First-principles data

According to GGA-PBEsol, a neutral Pd-site vacancy (V_Pd) (4-fold site) in GePd6Si2 [P3] (cell size N_atoms = 27) has a mean density of states in a window of roughly ±0.4 eV centred on E_F of 0.232 states/eV per atom.
At the PBEsol0 level, an ordered Cd0.5Zn0.5O(11-20) slab [P3m1] (film thickness 10.1 Å) shows an IP of 7.06 eV.
At the PBE+D3(BJ) level, a sheet of Sb2Se3 [Pnma] (2 layers) shows an IP of 4.96 eV. Measurements on Sb2Se3 (orthorhombic, Pbnm setting, Pnma) find an ionisation energy of 5.13 eV ((100) face, XPS valence band edge and secondary electron cut-off).
According to TPSS, a 2D slab of rhombohedral BN (3-layer) has a conduction-band effective mass of 0.49 m0.
At the WC level, an Ag3Cd(0001) slab [P63/mmc] (film thickness 9.5 Å) shows a mean density of states in a window of roughly ±0.2 eV centred on E_F of 0.440 states/eV per atom.
According to GGA-PBE, a ferroelectric LiNbO3(11-20) slab [R3c] (film thickness 7.8 Å) has a calculated smallest valence-to-conduction band gap at the same k-point of 3.066 eV. As measured, bulk LiNbO3 (R3c) has a smallest direct gap of 4.3 eV (single crystal, 298 K, direct transition).
At the vdW-DF-cx level, Nb2Br7Cl [Cm] (remark: doubtful) shows a hole effective mass m_h* harmonically averaged over directions of 4.891 m0.
At the GGA-PBEsol level, a neutral native Si interstitial (Si_i) in N2SiZn [P3m1] ((0001) biaxial strain ε = -0.75% (indexed on the ordered crystal's axes), 36 atoms per cell) shows a calculated largest eigenvalue gap in the neighborhood of the Fermi level of 0.622 eV and a calculated HOMO-LUMO gap of 0.622 eV.
According to GGA-PBEsol, CoFeNiPt [Pmm2] has a magnetization M of 1.36 μB/atom. In the lab, Fe0.25Co0.25Ni0.25Pt0.25 (alloy, Fm-3m) shows a saturation moment per atom of 1.456 μB (50 K, isothermal magnetization curve).
At the HSE06+D3(BJ) level, C replacing N (C_N) (site 4 of 4) in ordered Ga0.25Al0.75N [P3m1] (doped with 25% carbon and biaxially strained by +3% in the (0001) plane) (remark: doubtful) shows a calculated largest eigenvalue gap in the neighborhood of the Fermi level of 2.073 eV, a net magnetic moment of the simulation cell (spin only) of 0.121 μ_B and a maximum local spin moment of 0.063 μ_B. In the lab, Ga0.25Al0.75N (alloy, wurtzite, P63mc) shows a band gap of 5.25 eV (film, 300 K, deep-UV photoluminescence).
At the r2SCAN meta-GGA level, a Na6O5Pb(100) slab [I4mm] (film thickness 11.7 Å) shows an electron affinity (EA) of 3.46 eV.
At the GGA-PBEsol level, Pt substituting for Rh (next to 6 Al and 3 Th) in ThRhAl [P31m] (1 in 9) shows a mean density of states in a window of roughly ±0.4 eV centred on E_F of 0.625 states/eV per atom.
At the WC level, B on a lattice site (B_Si) in Si (1 of 54 replaced) shows a calculated largest eigenvalue gap in the neighborhood of the Fermi level of 0.462 eV and a calculated HOMO-LUMO gap of 0.000 eV. When undoped Si (cubic, Fd-3m) is measured, the band gap is 1.12 eV (298 K).
According to HSE06@PBE, an AgLi2Sb(100) slab [Cmcm] (film thickness 4.0 Å) (remark: doubtful: the step to a band edge, which was taken from another method's bands, may not hold here) has an IP of 3.32 eV.
According to HSE06@PBE, a (11-20) film of GaP (about 8 Å thick) has an electron affinity (EA) of 3.54 eV.
According to SCAN, defect chalcopyrite CdGa2Se4 [I-4] (under -0.5% of biaxial strain in the (001) plane) has a calculated largest eigenvalue gap in the neighborhood of the Fermi level of 1.651 eV and a calculated HOMO-LUMO gap of 1.651 eV. Experiment gives unstrained CdGa2Se4 (I-4) a band gap of 2.43 eV (single crystal, photoelectric measurements).